Computed values

Experiment gives unstrained BaTiO3 (Pm-3m) a band gap of 3.41 eV (thermal gap from high-temperature equilibrium conductivity (above 600 C), conductivity minimum vs PO2). According to DFT-PBE, BaTiO3 (Pm-3m) (on the lattice of SrTiO3) has a calculated band-gap energy of 1.88 eV. At the MACE-MPA-0 (machine-learned potential) level, Li6CO (P-6m2) shows a volume per atom of 9.9 Å^3/atom. At the DFT-PBEsol level, Sc2AlN3 (I4/mmm) shows a Hill-averaged shear modulus GH of 166.3 GPa, a Young's modulus (Voigt–Reuss–Hill average) of 397.5 GPa, a C11 of 445.4 GPa, a C12 of 69.49 GPa, a C13 of 129.9 GPa and a C33 of 408.0 GPa. Experiment gives unstrained SiC (3C, F-43m) a band gap of 2.36 eV (300 K). At the GW (G0W0 from PBE) level, 3C-SiC (+3% uniaxial strain along [110]) shows a calculated band-gap energy of 1.93 eV. Experiment gives YTaO4 (phase not stated) an optical gap of 5.0 eV (luminescence excitation spectrum). According to r2SCAN0, YTaO4 (P-4m2) has a calculated band-gap energy of 5.00 eV. According to DFT (LDA), Al3As2Sb (Cm) (remark: doubtful: it includes the strain energy of another functional's geometry) has a ΔEf of -0.34 eV per atom. According to HSEsol, a two-dimensional crystal of InSbSeTe2 (remark: doubtful) has a valence band maximum below the vacuum level of 5.91 eV. According to MACE-MPA-0+D3(BJ) (machine-learned potential), BiGa2N3 (Imm2) has a ΔEf of -0.14 eV per atom. At the DFT-PBE level, magnesite (MgCO3) (R-3c) (+3.6% uniaxial strain along [11-20]) shows an elastic strain energy of 7.031 meV atom⁻¹ and a stress along the uniaxial loading direction (positive for tension) of 6.671 GPa. At the DFT-PBEsol level, Pb3CdSSe3 (R3m) (-1% biaxial strain in the (0001) plane) shows a calculated Eg (direct) of 0.362 eV. At the PET-MAD-S 1.6 (machine-learned potential) level, BaSrTi2O6 (Pmm2) (+2.4% uniaxial strain along [001]) shows an elastic strain energy of 3.799 meV atom⁻¹ and a stress along the uniaxial loading direction (positive for tension) of 3.886 GPa. According to rev-vdW-DF2, a sheet of In2PCl2I has a valence band maximum below the vacuum level of 5.45 eV. At the DFT-PBE level, hexagonal close-packed Y shows a density of states within about 0.2 eV of the Fermi energy of 1.939 states/eV per atom and a mean magnitude of the group velocity on the Fermi surface of 2.640 10⁵ m/s. At the DFT-PBEsol level, SrCaTi2O6 (P4mm) shows a ΔEf of -3.24 eV per atom. At the DFT (LDA) level, ZrNb3O8 (Cmmm) (remark: without LO-TO splitting) shows a highest-frequency Γ mode without LO–TO splitting of 649 cm^-1. According to DFT-PBEsol, Si2GeO6 (C222) (+1.6% biaxial strain in the (001) plane) has an a-axis lattice constant of 5.225 angstrom, a unit cell dimension b of 9.192 angstrom, a lattice parameter c of 5.554 angstrom, a ρ of 2.799 g/cc, an average nearest-neighbor distance of 1.634 angstrom and a shortest Ge–neighbor distance in the first coordination shell of 1.735 angstrom. At the r2SCAN+D3(BJ) level, Sn3ZrS4Se4 (P-3m1) (on the lattice of Sn3GeS4Se4) shows a calculated band-gap energy of 0.80 eV. At the SevenNet-l3i5 (machine-learned potential) level, HfZr5Ti4Si6 (Amm2) shows a ΔEf of -0.85 eV per atom. Measurements on unstrained HfO2 (monoclinic, P21/c) find a smallest direct gap of 5.61 eV (powder, 300 K, diffuse reflectance). At the HSE06@PBE level, tetragonal HfO2 (-3.6% biaxial strain in the (001) plane, other dimensions held) shows a calculated Eg (direct) of 6.469 eV. According to DFT (LDA), Sb2In2Se3Te3 (Pm) (remark: doubtful: it relaxed to a cell whose proportions differ from the given one's by over 8%) has a calculated band-gap energy of 0.00 eV. In experiments on unstrained PtBi2 (Pa-3), the volume is 25.08 Å³/atom (diffraction). At the PET-MAD-S 1.6 (machine-learned potential) level, trigonal PtBi2 (P31m) (+1.2% biaxial strain in the (0001) plane) shows a volume per atom of 26.8 Å^3/atom. At the SevenNet-0 (machine-learned potential) level, ordered Ge0.125Si0.875C (P3m1) shows a bulk elastic modulus of 202 GPa. According to DFT-PBEsol, L12 Pt3Sn (Pm-3m) has a bulk elastic modulus of 233 GPa. At the Stillinger-Weber (force field) level, a sheet of W2SeTe3 (+0.75% uniaxial strain in its plane, at right angles to a shortest lattice vector) shows an elastic strain energy of 0.573 meV atom⁻¹ and a 2D uniaxial stress σ (positive in tension) of 0.689 N/m.